Calculated properties

DFT (LDA) gives InPS$_4$ in I$\bar{4}$, No. 82 (+1% uniaxial strain along [100]) (remark: doubtful) a harmonic average of the effective mass of holes over crystal directions of 0.917 m_e.
PBE+D3(BJ) predicts that a nanosheet of Mo$_3$SnSe$_8$ has a formation energy per atom of -0.31 eV atom⁻¹.
DFT-PBE gives ZnSnO$_3$ in R3c, No. 161 (+1% biaxial strain in the (0001) plane) (remark: doubtful) a harmonic average of the effective mass of holes over crystal directions of 2.988 m_e.
LAK predicts that Ni$_3$Zn$_3$GaSb in Amm2, No. 38 (+1.2% biaxial strain in the (001) plane) has a DOS within ~0.2 eV of E$_F$ of 0.378 states/eV per atom.
When Sb2Te3 (R-3m) is measured, the highest zone-centre phonon is 165 cm⁻¹ (rhombohedral, Raman spectroscopy). DFT (LDA) predicts that Sb$_2$Te$_3$ in R$\bar{3}$m, No. 166 (remark: without LO-TO splitting) has a highest phonon wavenumber at q = 0 (without LO–TO splitting) of 171 1/cm.
MACE-MPA-0 (machine-learned potential) predicts that FeCu$_4$ in R$\bar{3}$m, No. 166 has a formation energy per atom of 0.07 eV atom⁻¹.
DFT (r2SCAN) gives a nanosheet of IrO$_2$ a work function Φ of 6.67 eV.
revPBE gives ordered In$_{0.5}$Ga$_{0.25}$Al$_{0.25}$N in I$\bar{4}$, No. 82 a computed smallest direct gap of 1.035 eV.
PET-MAD-S 1.6 (machine-learned potential) predicts that Hf$_2$TiC$_2$N in P3m1, No. 156 (remark: without LO-TO splitting) has a highest phonon wavenumber at q = 0 (without LO–TO splitting) of 667 1/cm.
DFT (r2SCAN) gives KSbSe$_2$ in P2/c, No. 13 a computed smallest direct gap of 1.480 eV.
MACE-MPA-0 (machine-learned potential) predicts that LiZnSn2 in P-3m1 has an elastic tensor component C$_{11}$ of 40.35 GPa, an elastic tensor component C$_{12}$ of 51.94 GPa, an elastic tensor component C$_{13}$ of 19.95 GPa, an elastic tensor component C$_{33}$ of 44.83 GPa and an elastic tensor component C$_{44}$ of 20.28 GPa.
As measured, SiS2 (Ibam) has a formation enthalpy of -250.6 kJ/mol, or -0.8658 eV/atom (298 K). optB88-vdW predicts that SiS$_2$ in P6$_3$/mmc, No. 194 has a formation energy per atom of -0.21 eV atom⁻¹.
GFN1-xTB (tight binding) predicts that a nanosheet of NbS$_2$ (-3% uniaxial strain in its plane, at right angles to a shortest lattice vector) has a DOS within ~0.2 eV of E$_F$ of 1.428 states/eV per atom, an E(ε) − E(0) of 3.984 meV atom⁻¹ and an in-plane uniaxial stress (+ tensile, − compressive) of -1.492 N/m.
DFT-PBEsol gives TiMoN$_2$ in P$\bar{3}$m1, No. 164 a ⟨v$_F$⟩ of 3.509 10⁵ m/s.
DFT (r2SCAN) predicts that alpha-Mg3Bi2 in P-3m1 has an average volume per atom of 27.8 Å^3/atom.
HSE06@PBE predicts that GaAlSb2 in Cm (+4.5% shear strain between [100] and [010]) has a computed bandgap of 0.92 eV.